DFT results

Formula & Space group & Method & Remark & Result & expt. \\
\hline
CdCo3O4 & R3m & PET-OMat-S (machine-learned potential) & not the ground state & lowest optical phonon at the zone centre (negative if imaginary) 39.44 cm⁻¹ & - \\
ZrAuZn & I4mm & DFT (LDA) & - & energy of formation -0.41 eV/atom & - \\
Sb2S2Se & R-3m & HSE06+D3 & - & calculated band gap 1.02 eV & Sb2S2Se (alloy, Pnma): band gap 1.42 eV (film, optical transmission) \\
ZnPbP2 & I-42d & PET-OMAD-S (machine-learned potential) & - & energy of formation 0.05 eV/atom & - \\